1. AlCo in R-3m, alternating spin-up and spin-down (0001) planes: DFT (PBE) net spin moment 0.0 μB/atom
2. ordered In0.5Sc0.5N in Cm: PET-OMAD-S (machine-learned potential) bulk elastic modulus 132 GPa
3. Nb2TaNa3O9 in Amm2: HSE06@PBE calculated band-gap energy 4.0 eV
4. ScTaCl8 in P2: PBE+D3(BJ) mass density 3.175 g/cm³, average nearest-neighbor distance 2.341 Å, lattice parameter a 6.131 Å, unit cell dimension b 7.293 Å, c-axis lattice parameter 6.246 Å, conventional unit-cell parameter β 107.4 deg
5. NbZrSr2O6 in P4/mmm: DFT (PBE) average volume per atom 14 Å^3/atom
6. Cd4SrBaSi4 in Cm, (001)-plane biaxial strain: +3%: DFT (PBEsol) longest Si bond length in the first coordination shell 2.839 Å, relative change in the (001) interplanar spacing -1.645 %
7. MgGeO3 ilmenite: DFT-LDA bulk elastic modulus 184 GPa; vs lab value: bulk modulus 187 GPa (ilmenite)
8. CuAlOSe in R3m: DFT-LDA density of states N(E) averaged over approximately E_F ± 0.2 eV 0.163 states/eV per atom, mean Fermi velocity ⟨v_F⟩ 3.915 10⁵ m/s
9. ordered In0.4Ga0.6N in C2: GFN1-xTB (tight binding) average volume per atom 14 Å^3/atom
10. Ni, (111)-plane biaxial strain: +1.5%: DFT (PBEsol) (remark: doubtful) net spin moment 0.6 μB/atom; vs lab value: unstrained Ni (fcc, Fm-3m): saturation moment per atom 0.61 μB
11. GeSe, two-dimensional (2D) nanosheet: rev-vdW-DF2 IP 4.8 eV
12. CrYO3 in Pnma, (001)-plane biaxial strain: +3%: DFT (PBEsol) (remark: not the ground state) longest O bond length in the first coordination shell 2.291 Å, relative change in the (001) interplanar spacing -2.925 %
13. Sc2GaAlO6 in R3: MS2 calculated band-gap energy 4.8 eV
14. AsI3 in R-3: DFT-LDA electron band mass 0.39 m_e
15. w-BN in P63mc, +1.5% uniaxial strain along [0001]: PBE+D3(BJ) frequency of the lowest Γ-point optical mode (negative values denote imaginary frequencies) 471.2 cm-1, orientationally averaged electronic relative permittivity ε_r,∞ 4.632; vs lab value: unstrained BN (cubic, F-43m): electronic permittivity 4.5 (300 K)
16. zinc blende ZnS, (111)-plane biaxial strain: +0.5%: PBE0@PBE calculated band-gap energy 4.0 eV; vs lab value: unstrained ZnS (cubic, F-43m): band gap 3.67 eV (298 K)
17. AlTi2N3 in P63mc: MACE-MPA-0 (machine-learned potential) shear modulus (VRH average) 66.10 GPa, modulus of elasticity (Hill average) 177.8 GPa, elastic stiffness c11 295.0 GPa, elastic stiffness c12 129.7 GPa, elastic stiffness c13 159.1 GPa, elastic stiffness c33 235.0 GPa
18. ordered Sn0.2Si0.8C in P3m1, (0001) in-plane biaxial strain of -3.6%, no out-of-plane cell relaxation: DFT (PBEsol) calculated band-gap energy 0.2 eV
19. ordered NiGe0.25Si0.75 in R3: SevenNet-l3i5 (machine-learned potential) formation energy per atom -0.4 eV per atom
20. GaAlN2 in P3m1, on the lattice of InAlN2: DFT (PBEsol) elastic stiffness c33 222.0 GPa, elastic stiffness c44 85.95 GPa, ν_VRH 0.096, longitudinal wave speed c_L in a polycrystal 7.372 km s⁻¹, aggregate shear-wave velocity V_S 4.930 km s⁻¹, θ_D^el 683.8 K
21. ordered Na0.5Li0.5Si in Imm2: DFT-LDA (remark: doubtful: it includes the strain energy of another functional's geometry) formation energy per atom 0.3 eV per atom
22. SnMg4SiO8 in P3m1, same cell size and shape as Mg4GeSiO8: r2SCAN meta-GGA direction-averaged hole mass m_h (harmonic mean) 4.170 m_e
23. Ni3Au3Sn2 in Pmm2: PET-OMat-S (machine-learned potential) formation energy per atom 0.0 eV per atom
24. GeGa2Se2Te2 in I-4m2: SevenNet-0 (machine-learned potential) (remark: without LO-TO splitting) top zone-centre optical mode 174 cm-1
25. NaMoO3 in R-3c, started as R3c: DFT (PBE) density of states N(E) averaged over approximately E_F ± 0.2 eV 0.219 states/eV per atom
26. CrGaP in P-62m: LAK density of states N(E) averaged over approximately E_F ± 0.2 eV 0.513 states/eV per atom, spin polarization near the Fermi level 4.40 %, maximum local spin moment 1.884 μB
27. AlScLa2O6 in C2/m: r²SCAN+rVV10 electron band mass 0.89 m_e
28. TiN: DFT (PBE) (remark: without LO-TO splitting) top zone-centre optical mode 507 cm-1
29. Cd2Zr2P3Cl3 in C2/m, +3% uniaxial strain along [001], other dimensions held: PBE+D3(BJ) calculated band-gap energy 0.7 eV
30. WMoO6 in P4212: HSE06@PBE calculated band-gap energy 2.1 eV
31. ordered Hf0.5Ti0.5N in P-6m2: DFT (PBE) (remark: doubtful: it includes the strain energy of another functional's geometry) formation energy per atom -1.6 eV per atom
32. Cr2SrP2O10 in Fddd: r2SCAN meta-GGA net spin moment 0.3 μB/atom